How well do first-principles methods describe Li2CuO2 (Immm)?

### Formation energy
| source | value | notes |
|---|---|---|
| experiment | -778.2 kJ/mol, or -1.613 eV/atom | formation enthalpy, powder, 298 K, oxide melt drop solution calorimetry |
| experiment | -780.6 kJ/mol, or -1.618 eV/atom | formation enthalpy, powder, 298 K, HCl solution calorimetry at room temperature |
| r2SCAN+rVV10 | -1.579 eV/atom | calculated |
| PBE+D3 | -1.437 eV/atom | calculated |
| PBEsol | -1.414 eV/atom | calculated |
| MACE-MPA-0 (machine-learned potential) | -1.485 eV/atom | calculated |
| r2SCAN+U | -1.61 eV/atom | calculated |
| r2SCAN+U+rVV10 | -1.597 eV/atom | calculated |
| PBE | -1.387 eV/atom | calculated |
| r2SCAN | -1.555 eV/atom | calculated |
| HSE06 | -1.494 eV/atom | calculated |
| HSE06+D3 | -1.55 eV/atom | calculated |
| SevenNet-l3i5 (machine-learned potential) | -1.379 eV/atom | calculated |

### Net moment
| source | value | notes |
|---|---|---|
| experiment | 0.198 μB | saturation moment per atom, single crystal, in a saturating field, 1.45 K, pulsed-field magnetization to 60 T |
| WC | 0 μB/atom | calculated |
| PBE+D3(BJ) | 0.2 μB/atom | calculated |
| PBEsol+U | 0.2 μB/atom | calculated |
| r2SCAN+rVV10 | 0 μB/atom | calculated |
| LDA | 0.179 μB/atom | calculated |
| HSE06 | 0 μB/atom | calculated |
| HSE06+D3 | 0 μB/atom | calculated |
| PBE | 0 μB/atom | calculated |
| r2SCAN | 0 μB/atom | calculated |
| r2SCAN+U | 0 μB/atom | calculated |
| rSCAN | 0.2 μB/atom | calculated |
| PBE+D3 | 0 μB/atom | calculated |
| r2SCAN+U+rVV10 | 0 μB/atom | calculated |
| PBEsol | 0.195 μB/atom | calculated |

### Volume
| source | value | notes |
|---|---|---|
| experiment | 9.85 Å³/atom | diffraction |
| experiment | 9.80 Å³/atom | diffraction |
| experiment | 9.62 Å³/atom | diffraction |
| r2SCAN+U+rVV10 | 9.61 Å³/atom | calculated |
| PBE | 10.08 Å³/atom | calculated |
| LDA | 9.287 Å³/atom | calculated |
| SevenNet-0 (machine-learned potential) | 10.12 Å³/atom | calculated |
| SevenNet-l3i5 (machine-learned potential) | 10.14 Å³/atom | calculated |
| PET-OMat-S (machine-learned potential) | 10.04 Å³/atom | calculated |
| CHGNet 0.3.0 (machine-learned potential) | 10.12 Å³/atom | calculated |
| MACE-MPA-0 (machine-learned potential) | 10.24 Å³/atom | calculated |
| PBE+D3 | 9.61 Å³/atom | calculated |
| HSE06 | 9.72 Å³/atom | calculated |
| r2SCAN+rVV10 | 9.59 Å³/atom | calculated |
| PBEsol | 9.734 Å³/atom | calculated |
| r2SCAN | 9.69 Å³/atom | calculated |
| r2SCAN+U | 9.71 Å³/atom | calculated |

### Density
| source | value | notes |
|---|---|---|
| experiment | 3.68 g/cm³ | single crystal, X-ray diffraction |
| PBE+D3 | 3.78 g/cm³ | calculated |
| r2SCAN+U | 3.74 g/cm³ | calculated |
| PBEsol | 3.733 g/cm³ | calculated |
| LDA | 3.913 g/cm³ | calculated |
| PBE | 3.606 g/cm³ | calculated |
| r2SCAN+U+rVV10 | 3.78 g/cm³ | calculated |
| r2SCAN+rVV10 | 3.79 g/cm³ | calculated |
| r2SCAN | 3.75 g/cm³ | calculated |
| HSE06 | 3.74 g/cm³ | calculated |
| HSE06+D3 | 3.93 g/cm³ | calculated |